DFT results

- Bi3PaSe8Tl3 (R-3m): HSE06 theoretical band-gap energy 1.05 eV
- GeK2S2Se (C2/m): HSE06 theoretical band-gap energy 2.82 eV
- Ag2Mg9Sr3 (Immm): r2SCAN theoretical band-gap energy 0.00 eV
- MgMn2O9P2 (Pnma): HSE06 theoretical band-gap energy 2.41 eV
- CeNiRhSi2 (P4/nmm): r2SCAN theoretical band-gap energy 0.00 eV
- CuO18Sr8W3 (P-1): r2SCAN+U theoretical band-gap energy 2.19 eV
- rutile ZnF2 (P42/mnm): GW (G0W0 from r2SCAN) theoretical band-gap energy 7.99 eV [observed: band gap 7.0 eV]
- Sn4Se3S (Pm): HSE06 theoretical band-gap energy 0.99 eV [observed: Sn4Se3S (alloy, Pnma): band gap 0.94 eV (300 K)]